DFT results

We ran r²SCAN on YFe₂SiC [Cmcm] and found that its ρ is 5.89 g/cm3, its energy above the lowest-energy combination of other phases is -12 meV per atom, its atomisation energy per atom is 5.59 eV/atom and its total density of states (TDOS) at E_F is 0.35 per eV per atom.
When Li₂VF₄ [Imma] is calculated with r2SCAN+U, the net magnetization is 0.00 μB per atom.
When Mn₂Fe₃Al₃ [Immm] is calculated with r²SCAN, the maximum local magnetic moment is 3.33 μ_B, the μ_0M is 1.53 T and the absolute spin polarisation at the Fermi level is 23 %.
We ran r²SCAN on Mn₃Al₂Ge [Cmmm] and found that its G is 78 GPa and its elastic modulus is 188 GPa.
When TaMoSe₄ [P6̄m2] is calculated with optB86b-vdW, the ρ is 7.75 g/cm3, the energy above the lowest-energy combination of other phases is 19 meV per atom and the total density of states (TDOS) at E_F is 0.47 per eV per atom.
When Fe2MoAl [Fm-3m] (no spin) is calculated with r²SCAN, the ΔH_f is 0.07 eV/atom.
When the Er₃TlS (201) surface [Pnma] is calculated with r²SCAN, the specific surface energy is 1.04 J m-2.
When Cd0.8Zn0.2Te (alloy, F-43m) is measured, the band gap is 1.57 eV (300 K, optical transmission cut-on). When ordered Cd₀.₈Zn₀.₂Te [I4̄] is calculated with HSE, the calculated smallest direct band-gap energy E_g,dir is 1.61 eV, the ρ is 5.64 g/cm3 and the energy above the lowest-energy combination of other phases is 4 meV per atom.
When Pb2Ti3O8 [P21/m] is calculated with r2SCANh, the net magnetization is 0.00 μB per atom.
We ran PBEsol, with HSE06's band energies on BaSi₇P₁₀ [P1] and found that its share of electron resistivity from LA and TA phonon scattering (nearest 5%) is 25 %, its momentum relaxation time τ_m of electrons is 40 fs, its mobility of electrons along the most favourable axis, calculated with full matrix elements is 270 cm2/V·s, its magnitude of the Seebeck coefficient at an electron concentration of 10¹⁸ cm⁻³ in that model is 380 μV/K, its electron density-of-states effective mass (HSE06) is 0.48 m0 and its magnitude of the Seebeck coefficient at a hole concentration of 10¹⁸ cm⁻³ in that model is 540 μV/K.
We ran phonons alone in r2SCAN, at 300 K on Sc₃AlB₄ [Pmmm] and found that its r2SCAN electron mean free path at 300 K, including any spin-orbit correction is 12.3 nm and its phonon-limited electrical resistivity at 300 K is 16.02 μΩ-cm.
When VSO₄ [Cmcm] is calculated with r2SCAN+U, the maximum local magnetic moment is 2.28 μ_B, the μ_0M is 0.00 T and the magnetic energy difference ΔE = E_other − E_FM (lowest-energy other order) is -31 meV per magnetic atom.